{"formula": "ScZn2Ga2", "sg": "I4/mmm", "case": "(100) surface plane, d_slab = 7.8 Å", "xc": "HISS", "computed band gap [eV]": 0.0}
{"formula": "yttrium indium oxide", "sg": "Pnma", "case": "(001) surface plane, d_slab = 8.2 Å", "xc": "hybrid DFT (HSE06)", "computed band gap [eV]": 3.4, "measured": "bulk YInO3 (P63cm): band gap = 3.8 eV (powder, diffuse reflectance edge)"}
{"formula": "vanadium(III) fluoride", "sg": "Pnma", "xc": "hybrid DFT (HSE06)", "computed band gap [eV]": 2.7}
{"formula": "Bi2S2Te", "sg": "R-3m", "case": "nanosheet, 2 monolayers", "xc": "HSE06+D3", "computed band gap [eV]": 1.9}
{"formula": "HfNb2Sb", "sg": "Cmcm", "case": "(001) surface plane, d_slab = 7.1 Å", "xc": "hybrid DFT (HSE06)", "computed band gap [eV]": 0.0}
{"formula": "gallium monochloride", "sg": "C2/m", "case": "nanosheet, 2 monolayers", "xc": "rVV10", "computed band gap [eV]": 0.3}
{"formula": "SrCuO2", "sg": "Cmcm", "case": "(100) surface, 3.6 Å film", "xc": "hybrid DFT (HSE06)", "computed band gap [eV]": 0.0, "measured": "SrCuO2 (Cmcm): optical gap = 1.42 eV (roughly, for light polarised along the Cu–O chains, at 300 K, by optical absorption and photoreflectance, on a single crystal)"}
{"formula": "AuAg", "sg": "Pmma", "case": "(100) surface plane, d_slab = 11.9 Å", "xc": "hybrid DFT (HSE06)", "computed band gap [eV]": 0.0}
{"formula": "Hf3Mn2Ag", "sg": "P4/mmm", "xc": "PBEsol+SOC", "computed band gap [eV]": 0.0}
{"formula": "Nb4Ir5Zn", "sg": "P4/mmm", "xc": "hybrid DFT (HSE06)", "computed band gap [eV]": 0.0}
{"formula": "Ga3NAsSb", "sg": "Imm2", "case": "(010) surface plane, d_slab = 5.9 Å", "xc": "DFT (PBEsol)", "computed band gap [eV]": 0.0}
{"formula": "MgY2Ni9", "sg": "R3m", "xc": "hybrid DFT (HSE06)", "computed band gap [eV]": 0.0}
{"formula": "Pb4SeS2", "sg": "C2/m", "xc": "HISS", "computed band gap [eV]": 0.0}
{"formula": "CaAlSiO4F", "sg": "C2/c", "xc": "optB86b-vdW", "computed band gap [eV]": 5.5}
{"formula": "RuCoPbO6", "sg": "P312", "xc": "HSEsol", "computed band gap [eV]": 0.0}
{"formula": "Sr3ZnIn", "sg": "Cmcm", "xc": "hybrid DFT (HSE06)", "computed band gap [eV]": 0.0}
{"formula": "La3GaSi", "sg": "P2_1/m", "case": "(010) surface plane, d_slab = 7.3 Å", "xc": "hybrid DFT (HSE06)", "computed band gap [eV]": 0.0}
{"formula": "TaMoO4", "sg": "I4_1md", "case": "(100) surface plane, d_slab = 3.4 Å", "xc": "mBEEF", "computed band gap [eV]": 0.0}
{"formula": "Ca4RhAg3", "sg": "R-3m", "case": "(10-10) surface plane, d_slab = 4.4 Å", "xc": "DFT (PBEsol)", "computed band gap [eV]": 0.0}
{"formula": "zinc-blende InP", "sg": "F-43m", "xc": "hybrid DFT (HSE06)", "computed band gap [eV]": 1.4, "measured": "band gap = 1.42 eV (zincblende, 0 K)"}
{"formula": "AlTe", "sg": "Fm-3m", "xc": "HSEsol", "computed band gap [eV]": 0.0}
{"formula": "Ti4SnC2P", "sg": "P-6m2", "xc": "r2SCAN+D3(BJ)-ATM", "computed band gap [eV]": 0.0}
{"formula": "Bi2GeO5", "sg": "Cmc2_1", "xc": "evGW@r2SCAN", "computed band gap [eV]": 4.0, "measured": "Bi2GeO5 (orthorhombic, Cmc21): optical gap = 3.35 eV (powder, nanostructure, from absorption edge near 370 nm, nanosheet microflowers, UV-vis diffuse reflectance)"}
{"formula": "Na2Li2SrP2", "sg": "R-3m", "case": "(11-20) surface plane, d_slab = 11.1 Å", "xc": "HSE12s", "computed band gap [eV]": 1.5}